First-principles data

- ordered Sn0.5Si0.5O2 (space group P321, No. 150): GGA-PBEsol V/N 19.5 Å3/atom
- Ni6Si2Ge (space group P-6, No. 174): r²SCAN V/N 11.1 Å3/atom
- WSeTe (space group P-3m1, No. 164), -1% biaxial strain in the (0001) plane: rev-vdW-DF2 V/N 22.6 Å3/atom
- beta-Si3N4 (space group P63/m), +1.6% uniaxial strain along [0001]: SevenNet-l3i5 (machine-learned potential) V/N 10.7 Å3/atom [measured: unstrained Si3N4 (P63/m): volume = 10.40 Å³/atom (295 K, diffraction)]
- Ge2SbAsTe5 (space group P3m1, No. 156), -1.5% biaxial strain in the (0001) plane: rev-vdW-DF2 V/N 28.4 Å3/atom
- NiHI (space group P63/mmc, No. 194), +0.75% uniaxial strain along [0001]: GGA-PBE V/N 18.2 Å3/atom
- wurtzite ZnO (space group P63mc): r²SCAN+D3(BJ)-ATM V/N 11.7 Å3/atom [measured: volume = 11.80 Å³/atom (diffraction)]
- Hf6CoNi3Si6 (space group Cm, No. 8), -0.75% biaxial strain in the (001) plane: PET-OMat-S (machine-learned potential) V/N 15.1 Å3/atom
- SiNiGe (space group P63/mmc): DFT-LDA V/N 13.3 Å3/atom
- Ag2Pb (space group P6/mmm, No. 191): PBE+D3(BJ) V/N 21.5 Å3/atom
- BaNiS2 (space group P4/nmm, No. 129): GGA-PBEsol V/N 20.7 Å3/atom [measured: volume = 21.82 Å³/atom (diffraction)]
- Hf3TiN4 (space group Pmm2), -2.25% uniaxial strain along [001]: r²SCAN V/N 10.9 Å3/atom
- InGaO3 (space group R32, No. 155): GGA-PBEsol V/N 11.4 Å3/atom [measured: InGaO3 (P63/mmc): volume = 11.42 Å³/atom (diffraction)]
- CoNiSi2 (space group Pmc21, No. 26), at 9 GPa: GFN1-xTB (tight binding) V/N 12.2 Å3/atom
- rutile-type tungsten(IV) oxide: GGA-PBEsol V/N 11.0 Å3/atom [measured: WO2 (P21/c): volume = 11.09 Å³/atom (diffraction)]
- AuPd2FeGe2 (space group Pnma, No. 62): GGA-PBE V/N 15.4 Å3/atom
- Sc2In2GaN5 (space group Cm): r²SCAN V/N 11.5 Å3/atom
- LaScN2 (space group P4/mmm): DFT-LDA V/N 14.7 Å3/atom
- NaCl-type hafnium(IV) carbide: rev-vdW-DF2 V/N 12.4 Å3/atom
- L12 Fe3Pt: SevenNet-0 (machine-learned potential) V/N 13.1 Å3/atom [measured: volume = 12.97 Å³/atom (diffraction)]
- Ta2MoN3 (space group P-6): MACE-MPA-0 (machine-learned potential) V/N 11.0 Å3/atom
- rock-salt barium monoselenide, +1.5% biaxial strain in the (001) plane: r²SCAN+D3(BJ) V/N 37.3 Å3/atom [measured: unstrained BaSe (Fm-3m): volume = 35.94 Å³/atom (diffraction)]
- CdZn4SSe4 (space group R3m): GGA-PBE V/N 24.0 Å3/atom
- PbSnSb2 (space group P-6m2, No. 187): PET-MAD-S 1.6 (machine-learned potential) V/N 36.6 Å3/atom
- Li2SbNbO6 (space group P4/m): SevenNet-l3i5 (machine-learned potential) V/N 11.6 Å3/atom
- rutile germanium(IV) oxide: GGA-PBEsol V/N 9.4 Å3/atom [measured: volume = 9.23 Å³/atom (diffraction)]
- ordered Ga0.875Al0.125Sb0.375As0.625 (space group Cm, No. 8): WC V/N 25.4 Å3/atom
- Li2V2O3Te3 (space group R3): GGA-PBEsol V/N 17.6 Å3/atom
- HfWO5 (space group Pmn21, No. 31), -0.5% uniaxial strain along [001]: GGA-PBE V/N 14.5 Å3/atom
- CdPtH6 (space group R-3m): PET-MAD-S 1.6+D3(BJ) (machine-learned potential) V/N 11.5 Å3/atom
- PtNiGeSi (space group Pm, No. 6), at 10 GPa: optB88-vdW V/N 14.0 Å3/atom
- NaCl-type barium monosulfide, -1% uniaxial strain along [110]: GGA-PBEsol V/N 31.9 Å3/atom [measured: unstrained BaS (Fm-3m): volume = 32.58 Å³/atom (diffraction)]